At the HSE06 level, MgSnAsP [I212121] shows a calculated smallest direct gap of 1.672 eV. According to EAM (force field), Zr8Fe3Ni [P422] (remark: doubtful: it relaxed to a cell whose proportions differ from the given one's by over 8%) has an elastic Debye temperature of 291.4 K. According to HSE12s, HfZrSnSe6 [P312] has a calculated smallest direct gap of 0.951 eV. According to PBEsol, BeZnTe2 [I-42d] has a hole mass (harmonic mean over directions) of 0.255 m_e, a shear modulus (Hill average) of 31.45 GPa, a Young's modulus (Hill average) of 79.28 GPa, an elastic constant C11 of 84.91 GPa, an elastic constant C12 of 41.04 GPa and an elastic constant C13 of 40.61 GPa. According to PBEsol+SOC, Ca2Co2AgAuGe4 [C222] (remark: not the ground state) has a density of states within about 0.4 eV of the Fermi level of 0.637 states/eV per atom, a largest spin moment on one atom of 1.049 μB and a largest orbital moment on one atom, in size of 0.100 μB. At the LAK level, MgBeSn2P2As2 [P1] shows a formation energy of -0.3 eV/atom. At the r2SCAN level, Mg5Sc3 [I4/mmm] shows a volume of 23 Å³/atom. At the r2SCAN level, YNi2 [Fd-3m] (remark: without LO-TO splitting) shows a highest zone-center phonon frequency of 251 cm-1. According to GW (G₀W₀@PBEsol), δ-GaSe [P63mc] (+1% uniaxial strain along [11-20]) has a calculated band gap of 1.7 eV. In the lab, GaSe (P63mc) shows a band gap of 2.3 eV (film, 3 layers, 77 K, scanning tunnelling spectroscopy). According to WC, V4InC2As [P-6m2] has a density of states within about 0.2 eV of the Fermi level of 0.650 states/eV per atom. According to rSCAN, cubic GaP has a volume of 21 Å³/atom. In experiments on it, the volume is 20.24 Å³/atom (diffraction). At the r2SCAN0 level, B2NP [Pmc21] shows a calculated smallest direct gap of 2.748 eV. According to PET-OMAD-S (machine-learned potential), NbW4Mo [C2/m] (at 2 GPa) has a volume of 16 Å³/atom. According to r2SCAN, Ta2Nb2AsSb3 [Pmm2] has a lowest optical phonon at the zone centre (negative if imaginary) of 52.00 cm⁻¹. At the PBEsol level, K2ScRuO6 [Fm-3m] shows a bulk modulus of 143 GPa. At the vdW-DF2 level, Zn3CdO4 [Pmmm] (remark: without LO-TO splitting) shows a highest zone-center phonon frequency of 468 cm-1. At the PET-OMat-S (machine-learned potential) level, CdSnZn2Te4 [C2/m] (biaxial ε_∥ = +3%, (010) plane) shows an energy relative to the unstrained cell of 9.946 meV/atom and a mean in-plane stress, positive in tension of 1.841 GPa. At the PBEsol level, SrAg5 [F-43m] shows a density of states within about 0.2 eV of the Fermi level of 0.501 states/eV per atom, a Drude plasma energy (mean over directions) of 4.566 eV and a resistivity times mean free path, ρλ (mean over directions) of 17.92 10⁻¹⁶ Ω m². At the PET-OMat-S (machine-learned potential) level, Hf4W [I4/m] shows a bulk modulus of 98 GPa. At the MN15-L level, NaAlSbH [P63mc] shows a hole mass (harmonic mean over directions) of 0.315 m_e. At the r2SCAN level, YAsO2F2 [P-4m2] shows a density of 5.099 g/cm³, a mean distance to the nearest neighbour of 2.167 Å, a lattice constant a of 3.758 Å, a lattice constant c of 5.391 Å and a mean distance from the As site to its 8 nearest neighbours of 2.323 Å. At the LDA level, MgCd3S4 [P3m1] shows a formation energy of -0.9 eV/atom. At the HSE06 level, InGa2AlSb2As2 [Cm] shows a calculated band gap of 0.9 eV. At the PBEsol level, GaAlNAs [P-4m2] shows an elastic constant C33 of 149.1 GPa, an elastic constant C44 of 70.14 GPa, a Poisson's ratio (Hill average) of 0.301, a Vickers hardness (empirical estimate) of 7.572 GPa, a longitudinal speed of sound in a polycrystal of 6.047 km/s and a transverse speed of sound in a polycrystal of 3.225 km/s.